- HfPdSi (space group Pnma, orthorhombic), (001)-oriented surface, 7.5 Å thick film: SevenNet-l3i5+D3(BJ) (machine-learned potential) E$_{surf}$ 2.60 J m-2
- Ge$_4$Se$_3$Sn$_2$Te$_3$ (space group Cm, monoclinic): SevenNet-l3i5 (machine-learned potential) volume 28.0 Å3/atom
- zinc sulphide (ZnS) (space group Cm, monoclinic), V$_{Zn}^{0}$ defect (site 3 of 5), 30-atom simulation cell: DFT (PBE) (remark: doubtful) total magnetic moment per cell 0.247 Bohr magnetons, maximum local spin moment 0.044 Bohr magnetons
- ordered Sn$_{0.2}$Si$_{0.3}$Ge$_{0.5}$ (space group Cm, monoclinic), V$_{Si}^{0}$ defect (site 1 of 2), 30-atom cell, chemical potentials of the pure elements: SevenNet-0 (machine-learned potential) ΔE$_f$ 1.06 eV
- Co$_2$Fe$_3$Ni (space group Cmmm, orthorhombic): DFT (PBE) magnetization M 2.05 μB/atom
- Co$_2$Fe$_2$NiPt (space group P4/mmm, tetragonal): EAM (force field) (remark: without LO-TO splitting) ω$_{max}$(Γ) 285 1/cm
- potassium stannate (K$_2$SnO$_3$) (space group Pnma, orthorhombic): DFT-LDA direction-averaged hole mass m$_h$ (harmonic mean) 3.295 m0
- α-zirconium: PET-OMat-S (machine-learned potential) volume 23.4 Å3/atom; vs expt.: volume 23.28 Å³/atom (diffraction)
- Be2YN2Br (space group P-6m2), neutral N vacancy, 24-atom cell, from the pure elements: MACE-MPA-0 (machine-learned potential) ΔE$_f$ 2.10 eV
- Hf$_2$MgO$_5$ (space group Cmcm, orthorhombic), (001)-oriented surface, 15.5 Å thick film: DFT (PBEsol) E$_{surf}$ 1.84 J m-2
- ordered Ge$_{0.5}$SiSn$_{0.5}$C (space group Imm2, orthorhombic): DFT (PBEsol) formation enthalpy 0.20 eV/atom
- GaSbSe$_2$Te (space group R3m, rhombohedral): DFT-LDA electronic DOS in a window of about ±0.4 eV centered on the Fermi energy 0.213 states/eV per atom
- SnGeO4 (space group Cmmm), (010) surface, 13.1 Å film: DFT-LDA EA 6.81 eV
- B$_2$Co$_2$La (space group I4/mmm, tetragonal), (100)-oriented surface, 3.6 Å thick film: DFT (PBE) work function Φ 3.31 eV
- AgAlLi$_2$N$_2$ (space group Pmn2$_1$, orthorhombic), (100)-oriented surface, 9.7 Å thick film: HSE06@PBE (remark: doubtful: the cells may differ in a second way, such as a distortion that only some of them made, so their differences needn't come from the stated change) computed band gap 1.90 eV
- corundum-type indium(III) oxide (space group R-3c, rhombohedral), (0001)-oriented surface, 7.3 Å thick film: PBE+D3 E$_{surf}$ 1.25 J m-2